Calculated properties

Crystal; Symmetry; Case; Theory; Remark; Result; experiment
2H-WS2; P63/mmc; at 3 GPa; GFN1-xTB (tight binding); -; volume 16.3 Å^3/atom; WS2 (P63/mmc) at ambient pressure: volume 17.68 Å³/atom (diffraction)
PdIn₂; I4/mcm; -; SevenNet-0 (machine-learned potential); -; "c44 13.72 GPa; Poisson's ratio (Hill) 0.413; polycrystalline longitudinal sound velocity 3.353 km s⁻¹; speed of sound (shear waves, polycrystal) 1.288 km s⁻¹; Debye characteristic temperature from elastic data 156.2 K"; -
KLaSe₂; P6₃/mmc; -; SevenNet-0 (machine-learned potential); -; "polycrystalline shear modulus in the Voigt-Reuss-Hill approximation 15.62 GPa; E_VRH 40.16 GPa; c11 55.51 GPa; c12 21.96 GPa; c13 19.43 GPa; c33 48.98 GPa"; -
LaRh₂Cu₄; I4/mmm; -; r²SCAN; -; "cell length a 6.386 Å; c lattice constant 5.199 Å; density ρ 9.380 g/cm³; nearest-neighbor distance averaged over all atoms 2.539 Å"; -
NbHfC; P3m1; fixed NbWC cell; r²SCAN; -; "nearest-neighbor distance averaged over all atoms 2.163 Å; mean distance d_avg of the 3 nearest atoms from the Hf site 2.201 Å"; -
SrSnO₃ (strontium stannate); Cmcm; -; r²SCAN; -; static dielectric constant ε0 11.8; SrSnO3 (Pnma): static permittivity 12 (ceramic)
In3Ga2AsSb4; Imm2; -; HSE; doubtful: the gap is so narrow that the bands may be inverted; directionally averaged hole effective mass (harmonic mean) 0.046 m0; -
AlInGaBAs₄; Pm; at a pressure of 3 GPa; vdW-DF-C09; -; volume 21.2 Å^3/atom; -
V3CuAg; Cmcm; -; LDA; doubtful: it includes the strain energy of another functional's geometry; enthalpy of formation 0.13 eV atom⁻¹; -
InGa₃P₃Sb; P3m1; -; PET-MAD-S 1.6 (machine-learned potential); -; "lowest optical phonon frequency at Γ (imaginary shown as negative) 47.88 cm⁻¹; lattice thermal conductivity (κxx + κyy + κzz)/3 at room temperature 23.26 W/(m K); κL (⊥ c, 300 K) 26.09 W/(m K); c-axis component of the lattice thermal conductivity tensor at room temperature 17.61 W/(m K); lattice thermal conductivity (κxx + κyy + κzz)/3 at room temperature with one isotope per element 23.74 W/(m K)"; -
Ba₂LaFeO₆; Fm3̄m; -; LAK; "not the ground state; doubtful"; electron effective mass 0.40 m0; -
LaZnSi; I4₁md; -; r2SCAN+SOC; -; volume 22.5 Å^3/atom; -
MgCdHg₂S₄; P3m1; -; PET-OMAD-S+D3(BJ) (machine-learned potential); -; volume 23.7 Å^3/atom; -
Al₇P₅Sb₂; R3m; -; r²SCAN; -; calculated Eg 0.46 eV; -
Zr2CN; R-3m; -; GGA-PBEsol; -; bulk modulus 252 GPa; -
SrCa₅P₃At₃; Cm; at a pressure of 4.5 GPa; DD-r2SCANH; -; calculated Eg 2.66 eV; -
Hg2MgSe2Te; I-4m2; -; GGA-PBEsol; -; volume 29.7 Å^3/atom; -
VGa₂F₄; I4/mmm; -; LDA; -; magnetic moment 0.29 μ_B/atom; -
chalcopyrite BeSiN2; I-42d; -; evGW0@r2SCAN; -; calculated Eg 5.24 eV; -
chalcopyrite copper gallium sulfide; -; -; B1WC; -; calculated Eg 2.00 eV; band gap 2.5 eV (77 K, direct, A transition, E parallel c, wavelength derivative reflectivity)
Si₄C₃Ge; I4̄2m; +1.6% strain along the [001] axis, no transverse cell relaxation; GGA-PBEsol; -; calculated Eg 0.00 eV; -
PtTiTe₃S; P3m1; -; r2SCAN+D3(BJ); -; enthalpy of formation -0.75 eV atom⁻¹; -
PbGe3O8; R-3; -; GGA-PBEsol; doubtful; directionally averaged hole effective mass (harmonic mean) 2.151 m0; -
In₄GaP₂Sb₃; R3m; -; HISS; -; calculated direct band gap 0.378 eV; -